First-principles data

We ran r2SCAN+rVV10 on Ca2CdAs2 in Cmc2_1, no. 36 and found that its first moment of the normalized calcium partial phonon density of states is 166 cm^-1, its first moment of the normalized cadmium partial phonon density of states is 107 cm^-1 and its first moment of the normalized arsenic partial phonon density of states is 143 cm^-1.
We ran r2SCAN + spin-orbit coupling on electron carriers in CsClO3 in R3m, no. 160 and found that its thermopower S with 1e+18 carriers/cm³ at 900 K is -770 μV K⁻¹, its thermopower S with 1e+19 carriers/cm³ at 900 K is -572 μV K⁻¹, its thermopower S with 1e+20 carriers/cm³ at 900 K is -375 μV K⁻¹ and its thermopower S with 1e+21 carriers/cm³ at 900 K is -193 μV K⁻¹.
We ran r2SCAN + spin-orbit coupling on electron carriers in AgMgInSe3 in Cm, no. 8 (remark: The undoped crystal's own electrons and holes change the coefficient by 10 μV/K or more up to 10¹⁸ per cm³ at 900 K, and the second set's often at heavier doping and lower temperature too. Those values hang on the gap, and on giving electrons and holes the same relaxation time. r2SCAN usually makes a gap too narrow. HSE06 gives these bands a gap of 1.21 eV) and found that its thermopower S with 1e+18 carriers/cm³ at room temperature is -244 μV K⁻¹, its thermopower S with 1e+19 carriers/cm³ at room temperature is -90 μV K⁻¹ and its thermopower S with 1e+20 carriers/cm³ at room temperature is -26 μV K⁻¹.
When SiO2 in Cc, no. 9 is calculated with r2SCAN, the heat of formation is -3.01 eV atom⁻¹. Experimentally, it has a formation enthalpy of -907.4 kJ/mol, or -3.135 eV/atom (298.15 K, assessed thermochemical data).